Calculated properties

PBEsol run on InAlP2 [P-4m2] finished: volume per atom = 22.8 Å^3/atom
PBEsol run on HfZrO4 [Cmmm] finished: formation energy per atom = -3.54 eV per atom
PBE+D3 run on monoclinic Zn₃PbSe₂Te₂ [Cm], -2.4% isotropic strain within the (010) plane finished: energy difference ΔE with respect to the unstrained lattice = 4.492 meV/atom, half-trace of the in-plane stress tensor (compression negative) = -1.020 GPa
WC run on orthorhombic AgW [Cmmm] finished: near-Fermi-level density of states (DOS, window half-width ≈ 0.2 eV) = 0.654 states/eV per atom, mean magnitude of the group velocity on the Fermi surface = 5.616 10⁵ m/s
PBE run on trigonal ordered Mg₀.₅Zn₀.₅O [P3m1], +2.4% axial strain in the [0001] direction finished: volume per atom = 12.4 Å^3/atom
r2SCAN run on PbCsBrCl₂ perovskite [P4/mmm], -1% isotropic strain within the (100) plane finished: calculated band gap = 2.08 eV [measured: unstrained PbCsBrCl2 (alloy, Pnma): band gap 2.88 eV]
PBEsol+U run on hexagonal Cr₂CO [P6̄m2] (remark: doubtful) finished: near-Fermi-level density of states (DOS, window half-width ≈ 0.2 eV) = 0.753 states/eV per atom, mean magnitude of the group velocity on the Fermi surface = 3.526 10⁵ m/s
LAK run on trigonal Al₃ScB₂N₆ [P3m1], under 16 GPa finished: electron band mass = 1.71 mₑ
PBE run on tetragonal MoGeSi [I4mm] finished: near-Fermi-level density of states (DOS, window half-width ≈ 0.2 eV) = 0.139 states/eV per atom
Stillinger-Weber (force field) run on coloradoite (HgTe), -0.8% axial strain in the [110] direction finished: energy difference ΔE with respect to the unstrained lattice = 0.276 meV/atom, stress along the uniaxial loading direction (positive for tension) = -0.324 GPa
GFN1-xTB (tight binding) run on monoclinic ordered GaAs₀.₇₅P₀.₂₅ [Cm], -1% isotropic strain within the (001) plane finished: energy difference ΔE with respect to the unstrained lattice = 1.565 meV/atom, half-trace of the in-plane stress tensor (compression negative) = -1.081 GPa
PBEsol run on cubic ordered Cd₀.₇₅Zn₀.₂₅Se [P4̄3m] finished: bulk elastic modulus = 55 GPa
HSEsol run on La2FeAlO6 [R-3] (remark: doubtful: the run may have ended in a false, metastable or unconverged electronic or spin state) finished: maximum atom-resolved spin moment = 0.958 Bohr magnetons
PBEsol run on tetragonal GaMnNi₂ [I4/mmm], -1.5% axial strain in the [100] direction finished: c-axis lattice parameter = 6.734 Å, ρ_calc = 8.697 g/cm³, average nearest-neighbor distance ⟨dNN⟩ = 2.491 Å, minimum distance from Ni to its nearest neighbors = 2.490 Å, d_max from Ni to its first coordination shell = 2.620 Å, avg. transverse strain εT = 0.581 % [measured: unstrained GaMnNi2 (L21, Fm-3m): density 8.13 g/cm³ (293 K, X-ray density from cell 5.827 A, X-ray diffraction); unstrained GaMnNi2 (non-modulated tetragonal martensite, I4/mmm): a = 3.852, c = 6.58 Å]
PBEsol run on InGa5N6 [Cm], +1% uniaxial strain along [001] finished: hole conductivity effective mass (directional harmonic mean) = 0.397 mₑ, energy difference ΔE with respect to the unstrained lattice = 1.090 meV/atom, stress along the uniaxial loading direction (positive for tension) = 3.057 GPa
PBE run on orthorhombic AlPtRhFe [Pmmm] finished: net magnetization = 0.94 μB/atom